First-principles data

Crystal	Symmetry	System	Theory	Result	measured
simple cubic antimony	-	-	r2SCAN	mass per unit volume 6.826 g/cm3; average nearest-neighbor distance ⟨d<sub>NN</sub>⟩ 3.094 Å; a 3.094 Å; ⟨d<sub>NN</sub>⟩ (Sb site, 6-fold coordination) 3.094 Å	a = 3.16 Å (diffraction); Sb (grey, R-3m): density 6.68 g/cm³ (293 K)
orthorhombic-I ZrO2	Pbca	-	PBEsol	mass per unit volume 5.848 g/cm3; average nearest-neighbor distance ⟨d<sub>NN</sub>⟩ 2.104 Å; a 5.194 Å; lattice constant b 5.296 Å; c lattice constant 10.17 Å; minimum Zr–neighbor distance d<sub>min</sub> 2.060 Å	a = 10.086, b = 5.261, c = 5.091 Å (powder, time-of-flight neutron diffraction, on the paper's own axes); ZrO2 (α, monoclinic, P21/c): density 5.68 g/cm³ (293 K)
ordered Hf<sub>0.5</sub>Zr<sub>0.5</sub>	Pm-3m	at 3 GPa	PBEsol	mass per unit volume 10.69 g/cm3; average nearest-neighbor distance ⟨d<sub>NN</sub>⟩ 3.008 Å; minimum Zr–neighbor distance d<sub>min</sub> 3.008 Å	-
ThCr2Si2-type BaCo<sub>2</sub>As<sub>2</sub>	-	-	PBE	mass per unit volume 6.753 g/cm3; average nearest-neighbor distance ⟨d<sub>NN</sub>⟩ 2.549 Å; a 3.971 Å; c lattice constant 12.63 Å; ⟨d<sub>NN</sub>⟩ (Co site, 4-fold coordination) 2.334 Å	a = 3.954, c = 12.652 Å (powder X-ray diffraction)
HfNb2GeO8	Cm	-	PBE	mass per unit volume 5.450 g/cm3; average nearest-neighbor distance ⟨d<sub>NN</sub>⟩ 1.936 Å; a 11.14 Å; lattice constant b 3.920 Å; c lattice constant 8.199 Å; interaxial angle β in the conventional cell 106.1 degrees	-
Hf4PtS2Se8	P3m1	-	r2SCAN+D3(BJ)	mass per unit volume 7.425 g/cm3; average nearest-neighbor distance ⟨d<sub>NN</sub>⟩ 2.610 Å; a 3.716 Å; c lattice constant 30.02 Å; ⟨d<sub>NN</sub>⟩ (Pt site, 6-fold coordination) 2.510 Å	-
ScYN2	C2	-	PBE	mass per unit volume 5.108 g/cm3; average nearest-neighbor distance ⟨d<sub>NN</sub>⟩ 2.295 Å; a 5.787 Å; lattice constant b 10.02 Å; c lattice constant 5.783 Å; interaxial angle β in the conventional cell 109.6 degrees	-
Mg<sub>2</sub>H<sub>2</sub>GeO<sub>5</sub>	Imm2	-	PBEsol	mass per unit volume 2.741 g/cm3; average nearest-neighbor distance ⟨d<sub>NN</sub>⟩ 1.523 Å; a 8.717 Å; lattice constant b 10.95 Å; c lattice constant 5.160 Å	-
RuIr3Sn4	R3	-	PBEsol	mass per unit volume 13.99 g/cm3; average nearest-neighbor distance ⟨d<sub>NN</sub>⟩ 2.706 Å; a 7.271 Å; c lattice constant 8.967 Å; ⟨d<sub>NN</sub>⟩ (Ru site, 7-fold coordination) 2.747 Å	-
CdBe<sub>3</sub>S<sub>4</sub> (cadmium beryllium sulfide)	P3m1	-	PBE	mass per unit volume 3.275 g/cm3; average nearest-neighbor distance ⟨d<sub>NN</sub>⟩ 2.148 Å; a 3.592 Å; c lattice constant 12.15 Å; ⟨d<sub>NN</sub>⟩ (Be site, 4-fold coordination) 2.159 Å	-
CsLiPb<sub>2</sub>Br<sub>6</sub> (cesium lithium lead bromide)	P4/mmm	-	PBEsol	mass per unit volume 4.282 g/cm3; average nearest-neighbor distance ⟨d<sub>NN</sub>⟩ 3.148 Å; a 5.849 Å; c lattice constant 11.72 Å; ⟨d<sub>NN</sub>⟩ (Li site, 12-fold coordination) 4.036 Å	-
Hf2TiCN2	Pm	-	PBEsol	mass per unit volume 11.21 g/cm3; average nearest-neighbor distance ⟨d<sub>NN</sub>⟩ 2.200 Å; a 5.464 Å; lattice constant b 3.141 Å; c lattice constant 7.680 Å; interaxial angle β in the conventional cell 90.40 degrees	-